Simulation summary

Calculations on a thin (10-10)-oriented layer of Ta2NbP3 (t_film ≈ 10 Å, surface ∥ parent {11-20}_hex) with DFT-LDA yield an electron work function of 4.13 eV.
Calculations on a freestanding sheet of In2SeS (space group P-3m1, trigonal) (1 monolayer) with PBE+D3(BJ) yield an average nearest-neighbor distance ⟨dNN⟩ of 2.599 Å, a thickness d from the bottommost to the topmost atom of 5.284 Å and an a-axis length of 3.950 Å.
Calculations on the (001) surface of Si (space group C2/m) (17.3 Å film, hydrogen-capped) with DFT (PBEsol) yield a slab thickness between the outermost non-H nuclei of 16.42 Å and a d_min (non-H atoms only) of 2.317 Å.
With DFT (PBEsol), we obtain for the (110) face of B2 RbI (15.4 Å thick) an E_vac − E_VBM of 4.97 eV. Measurements on RbI (Fm-3m) find an ionisation energy of 7.12 eV (photoelectric threshold).
With HSE06@PBE, we obtain for a sheet of ZrSSe (space group P3m1) (2 layers) an E_vac − E_VBM of 6.30 eV.
Calculations on the (11-20) face of CrNi3 (space group P-6m2, hexagonal) (6.2 Å thick) with DFT (PBEsol) (remark: doubtful) yield a surface formation energy of 2.89 J/m^2.
Calculations on the (010) face of VW3 (space group Cmmm, orthorhombic) (6.7 Å thick) with PET-MAD-S 1.6 (machine-learned potential) yield a surface formation energy of 3.45 J/m^2.
With DFT (PBE), we obtain for the (11-20) face of AlCo (space group P-6m2, hexagonal) (5.4 Å thick) an electron work function of 3.90 eV.
Calculations on the neutral V_Sb defect (site 1 of 2) in B3PSb2 (space group P3m1, trigonal) (biaxial ε∥ = +1% in (0001) ({111} in cubic indices), 54 atoms/cell) with PBEsol+D3(BJ) yield a total spin magnetic moment of the cell of 0.991 μ_B and a largest atomic spin magnetic moment of 0.140 μ_B.
Calculations on the Hf_Zr defect in ZrTiO4 (space group I-4m2, tetragonal) (1 of 5 replaced) with PET-OMat-S (machine-learned potential) yield a ΔE_sub of -0.39 eV.
Calculations on a neutral Al-on-As antisite in Al2PAs (space group R3m) (under +1.2% of biaxial strain in the (0001) plane ({111} on the underlying cubic axes), 28-atom cell) with r2SCAN+rVV10 (remark: doubtful) yield a calculated largest energy gap near the Fermi level of 0.411 eV.
Calculations on SnSi7C4Ge4 (space group P3m1, trigonal) with DFT-LDA yield an E_f of 0.38 eV per atom.
With r2SCAN meta-GGA, we obtain for the neutral V_Ge defect (next to 2 Ge, 3 Si, 2 Ta and 3 W) in Ta2W2Ge3Si5 (space group Pm, monoclinic) (calculated in a cell of 24 atoms) a DOS within ~0.4 eV of EF of 0.358 states/eV per atom.
With vdW-DF2, we obtain for the (001) face of rock-salt CdS (space group Fm-3m, cubic) (5.4 Å thick) an E_vac − E_VBM of 5.60 eV. In the lab, CdS (P63mc) shows an ionisation energy of 7.21 eV.
Calculations on wurtzite CdTe (space group P63mc, hexagonal) with bond-order (force field) yield a mean atomic volume of 34.1 Å³ per atom. As measured, CdTe (F-43m) has a volume of 34.01 Å³/atom (diffraction).
With DFT (PBEsol), we obtain for RbKCu2O4 (space group Amm2) (remark: doubtful) a relative permittivity εr (electronic contribution, averaged over directions) of 3.950 and a n_avg (long-wavelength limit, mean over directions) of 1.988.
Calculations on the (110) face of B2 ZrRu (13.7 Å thick) with DFT (PBEsol) yield a DOS within ~0.2 eV of EF of 0.605 states/eV per atom.
With DFT (PBE), we obtain for AlN (space group I4/mmm, tetragonal) (-2% biaxial strain in the (001) plane) a calculated largest energy gap near the Fermi level of 4.337 eV and a calculated energy separation between the highest filled and lowest empty states of 4.337 eV. As measured, unstrained AlN (adamantine, P63mc) has a band gap of 6.2 eV (300 K).
With LAK, we obtain for a neutral Ti vacancy (next to 4 C and 2 N) in Ti4CN3 (space group P4/mmm) (32-atom cell) a DOS within ~0.4 eV of EF of 0.280 states/eV per atom.
Calculations on PdNiGeSi (space group P21, monoclinic) with r2SCAN meta-GGA yield an E_f of -0.26 eV per atom.
With PET-OMat-S (machine-learned potential), we obtain for the (100) face of CeNi2B2C (space group I4/mmm, tetragonal) (5.4 Å thick) a surface formation energy of 1.90 J/m^2.
Calculations on Te substituting for Se (site 2 of 3) in Ge5S7Se3 (space group P3m1) (1 in 12) with PBE+D3(BJ) yield a ΔE_sub of 0.41 eV.
With r2SCAN meta-GGA, we obtain for the (100) face of FeB-type HfSi (17.1 Å thick) an electron work function of 2.67 eV.
Calculations on the (110) surface of LiInO2 (space group I41/amd) (7.7 Å film) with DFT (PBEsol) yield a surface formation energy of 1.52 J/m^2.
Calculations on the (100) surface of WMoSi4 (space group Cmmm) (11.2 Å film) with DFT (PBEsol) yield a DOS within ~0.2 eV of EF of 0.417 states/eV per atom.
With DFT (PBEsol), we obtain for the (100) face of Ru2NiAl3 (space group Cmmm, orthorhombic) (8.2 Å thick) an average nearest-neighbor distance ⟨dNN⟩ of 2.518 Å, a height difference between the highest and lowest nuclei in the film of 6.222 Å and a shortest nearest-neighbor distance of 2.474 Å.
With r2SCAN meta-GGA, we obtain for the (11-20) face of GaAlAsSb (space group P3m1, trigonal) (6.3 Å thick) an E_vac − E_VBM of 5.26 eV.
With DFT (PBEsol), we obtain for the (100) surface of CsErSe4 (space group P4/nbm) (6.1 Å film) (remark: not the ground state) a surface formation energy of 0.43 J/m^2.
Calculations on WS2 (space group P63/mmc, hexagonal) with LDA (VWN) yield a direction-averaged hole mass mh (harmonic mean) of 0.630 m0. When WS2 (single layer, P63/mmc) is measured, the hole mass is 0.4 m_e (monolayer, film, 110 K, ARPES).
Calculations on the (110) face of AgPb (space group Pm-3m, cubic) (10.3 Å thick) with DFT (PBE) yield a DOS within ~0.2 eV of EF of 0.516 states/eV per atom.
Calculations on the (010) surface of IrCo2Al (space group Immm) (4.1 Å film) with DFT (PBEsol) yield a DOS within ~0.2 eV of EF of 1.082 states/eV per atom, a spin polarization around the Fermi energy of -33.22 % and a largest atomic spin magnetic moment of 1.520 μ_B.
Calculations on BaSr2Zr2SnO9 (space group Cmmm, orthorhombic) with rigid-ion Morse (force field) yield a Debye temperature ΘD from the average sound velocity of 555.8 K.